Calculated properties

## GeSi2 [Imma], +0.5% uniaxial strain along [010]
DFT (LDA) results
calculated electronic band gap: 0.35 eV

## trigonal GaAl2PAs2 [P3m1], under 4 GPa pressure
DFT-r2SCAN results
lowest optical phonon frequency at Γ (imaginary shown as negative): 64.33 cm-1
average lattice thermal conductivity at 300 K: 40.47 W m-1 K-1
in-plane (⊥ c) lattice thermal conductivity at 300 K: 45.67 W m-1 K-1
lattice contribution to the c-axis thermal conductivity at 300 K: 30.07 W m-1 K-1
average κL at 300 K (isotopically pure): 40.97 W m-1 K-1

## tetragonal CuAl3P2Se2 [P-4m2], in the CuGa3P2Se2 lattice
B3LYP results
calculated electronic band gap: 2.54 eV

## trigonal Sn2TiS3Se3 [P3m1]
rVV10 results
remark: doubtful: the gap is so narrow that the bands may be inverted
hole effective mass (harmonic mean over directions): 0.196 m0

## orthorhombic MgZnSSe [Pmm2]
r2SCAN+D4 results
calculated electronic band gap: 2.69 eV

## orthorhombic W2IrNi [Pmm2]
DFT-HSE06 results
calculated electronic band gap: 0.00 eV

## Ti3Fe3Ir3InGa2 [Imm2]
DFT-HSE06 results
calculated electronic band gap: 1.22 eV

## rhombohedral Sn3Si4C3 [R3m], under biaxial strain of +3% in the (0001) plane
PET-OMat-S (machine-learned potential) results
average volume per atom: 18.9 Å³ per atom

## RhPt2Ge2 [P-3m1]
DFT-r2SCAN results
average volume per atom: 16.5 Å³ per atom

## rhombohedral SrCaNBr [R-3m]
WC results
remark: doubtful: it includes the strain energy of another functional's geometry
ΔEf: -1.50 eV per atom

## rhombohedral Mg5S2SeTe2 [R3m]
PET-OMat-S (machine-learned potential) results
ΔEf: -1.12 eV per atom

## cubic MgZrPdAg [F-43m]
DFT-PBEsol results
remark: without LO-TO splitting
ω_max(Γ): 251 cm-1

## orthorhombic Be2CdS2Se [Cmc2_1]
DFT-r2SCAN results
ΔEf: -1.01 eV per atom

## hexagonal SrZn5 [P6/mmm]
DFT (LDA) results
average volume per atom: 17.0 Å³ per atom
experimental value: SrZn5 (Pnma): volume = 19.59 Å³/atom (diffraction)

## monoclinic Mg2Pb4S3Se3 [Cm]
DFT-PBEsol results
bulk modulus B0: 60 GPa

## tetragonal NbTiC2 [P4/mmm], in the ZrTiC2 lattice
DFT-r2SCAN results
electrical resistivity at 300 K: 32.2 μΩ·cm